Calculated properties

Crystal, System, lab value, Method, Remark, Result
gas-phase reaction Al(CH2CHCH2)(C2H5)2 → Al(CH2CHCH2) + CH3CH2CH2CH3, -, -, RPBE//PBE0-D3(BJ), not checked against measurements, reaction enthalpy Δ_rH at T = 298 K 65.7 kJ/mol
amorphous oxide with a metal composition of In:Ga:Zn = 4:2:3, "Ga atom (bonded to 5 O; 3.72 Å from the defect) at an O vacancy (charge 0; the missing O was bonded to 3 In; nearest metals In at 1.6 Å, In at 2.0 Å, In at 2.2 Å, Ga at 3.0 Å and Zn at 3.2 Å)", -, r²SCAN, not checked against measurements; a learned potential made the glass; with the core hole its sign may differ, "initial-state Ga 1s core-level binding energy shift relative to the Ga average in the defect-free film -0.03 eV; ΔE_B(Ga 1s, initial state) with respect to the same site in the defect-free cell -0.05 eV"
Ir self-diffusion along the coincidence interface of Ir(111) with N-terminated WC-type TaN(0001), "coincidence-site match of 16:13 surface cells, θ = 13.9°, TaN strain 2.7%, 2.7%", -, GGA-PBEsol, the same calculation in r2SCAN missed its lab check; an idealized interface, vacancy migration barrier along [-101] (Ir vacancy) 1.95 eV; vacancy migration barrier along [1-21] (Ir vacancy) 1.95 eV; activation energy for Ir self-interstitial migration along [-101] 2.38 eV; activation energy for Ir self-interstitial migration along [1-21] 2.38 eV
α-cristobalite SiO2(101) with 4.9 F per nm², "etch step (*O)SiF3 + FNO(g) → *ONO + SiF4(g) (FNO breaking the last Si-O back bond; once the site has reacted with 2 HF), 1.63 nm² cell", -, r2SCAN+rVV10, not checked against measurements, "E_ads of the reactant (negative if bound) -0.55 eV; E_rxn (non-interacting products minus non-interacting reactants) -0.06 eV; ΔE_rxn (separated reactants → separated products, best site found) -0.11 eV; adsorbed product complex energy with respect to the isolated reactants -0.40 eV; desorption energy E_des of the volatile product 0.34 eV"
rhombohedral Al4C3, -, volume 11.42 Å³/atom (diffraction), rev-vdW-DF2, -, V/N 11.6 Å3/atom
"AlMe2Cl adsorbed on hydroxylated rutile SnO2(110), with 4.7 terminal OH and 4.7 bridging OH per nm²", "not dissociated, surface concentration 0.78E14 cm-2", -, r2SCAN+rVV10, "not checked against measurements; depends on the slab's thickness; at best metastable, as a reacted form is lower in r2SCAN+rVV10; a bond of the surface opens", binding energy relative to ½ (Me2AlCl)2 in the gas phase (negative = more stable than the free molecule) -1.15 eV
gas-phase reaction Zr(OMe)3(OEt) → ZrH(OMe)3 + MeCHO, -, -, ωB97M-V, -, magnitude of the imaginary frequency at the transition state 74 cm⁻¹; d(C-H) of the breaking bond in the transition state 2.233 Å; d(Zr-O) of the breaking bond in the transition state 2.419 Å; internuclear distance of the partially formed Zr-H bond in the activated complex 1.923 Å
the gas-phase reaction Si(nBu)Cl3 → SiCl3 + nBu, -, -, a collision-limit estimate on CCSD(T)//PBE0-D3(BJ), not checked against measurements, log₁₀ of the upper-bound high-pressure-limit rate coefficient in s⁻¹ at 200 °C -22.0; log₁₀ of the upper-bound high-pressure-limit rate coefficient in s⁻¹ at 300 °C -14.6; log₁₀ of the upper-bound high-pressure-limit rate coefficient in s⁻¹ at 400 °C -9.4
amorphous Si3N4 with 4.3 NH2 and 4.3 NH per 100 Å² of surface, "reaction N-H* + SiCl4 → N-SiCl3* + HCl, lateral cell area: 1.16 nm²", -, ωB97M-V//r2SCAN+rVV10, r2SCAN+rVV10 missed its lab check on barriers; its edge-sharing tetrahedra may be unusually reactive; one patch of a glass that a learned potential made; the slab has a lower form, apparent activation energy relative to the separated reactants -0.36 eV
Si36O75H6 model of amorphous SiO2 with a 1:6 OH-to-Si ratio, "reaction Si-O + H2 → Si-H + H-O of one molecule with one Si-O bond, one scissile bond of 1.64 Å selected for a low-lying transition state, with 4 O around the target Si and 2 Si around the leaving O, whose other bond is at 120° to it", -, PBE0-D3(BJ) on r2SCAN+rVV10 geometries, not checked against measurements; the glass is a bond-switching model, energy of the pre-reaction complex relative to the gas-phase molecule and the bare glass -0.15 eV
Σ27 (115)[1-10] symmetric tilt grain boundary in CsCl-type NiAl, -, -, LAK + Landauer transport, the same calculation in r2SCAN missed its lab check on pure metals' clean boundaries, "areal resistance 0.735 fΩ m²; mean electron reflection probability 42.2 %; area-normalised Landauer conductance, G/A 0.5736 ×10¹⁵ S/m²"
SiH3SiH2SiH2 adsorbed on Ni/Si-terminated NiSi(111) precovered with 1.9 (Cp) per nm², 1.54 nm² cell, -, RPBE//rev-vdW-DF2, the same calculation in rev-vdW-DF2 missed its lab check on clean surfaces; the clean surface's cell may differ in width, coverage-induced change in adsorption energy from the clean surface (positive if weaker) 0.01 eV
amorphous Ga2O3, "O atom (bonded to 3 Ga at 1.87 to 2.06 Å), quenched structure 1, no defects", -, r²SCAN, such values missed their lab check; a learned potential made the glass, NQCC C_Q for ¹⁷O -4.20 MHz; η (EFG) 0.59
reaction Ta(N(CH3)2)2(NH)* → Ta(N(CH3)2)2N* + H* on N-terminated ε-TaN(10-11), -, -, rev-vdW-DF2, -, "N–H distance in the transition state, breaking bond 1.35 Å; rigid-slab imaginary frequency at the first-order saddle point, given as a positive number 1590 cm⁻¹; net adsorbate charge at the transition state from Bader analysis -0.35 e; ΔZPE‡ (forward) -0.11 eV"
amorphous oxide with a metal composition of In:Ga:Zn = 1:1:2, "Zn atom (neighbours O at 1.85, 1.86 and 2.02 Å; nearest metal In at 3.05 Å; 2.39 Å from the defect) at an O vacancy (charge +1; the missing O was bonded to 1 In, 1 Ga and 2 Zn; nearest metals In at 1.8 Å, Zn at 2.4 Å, Zn at 2.4 Å, Ga at 2.7 Å and Zn at 3.4 Å)", -, HSE06 on r2SCAN geometries, a learned potential made the glass; this form is never the stable one in HSE06, integrated s spin density within the atom's PAW sphere 0.000 electrons; n_p↑ − n_p↓ within the atomic PAW sphere 0.015 electrons; d spin density integrated over the atom's PAW sphere 0.018 electrons
gas-phase reaction Ga(Me-amd) + H2O → Ga(OH) + HMe-amd, "Me-amd: N,N'-dimethylacetamidinato", -, CCSD(T)//PBE0-D3(BJ), not checked against measurements; the saddle lies below the separated products; the reactants first form a complex; the barrier from the reactants' complex may be much higher, "enthalpy of activation at 298 K (one step, relative to separated reactants) -18.1 kJ/mol"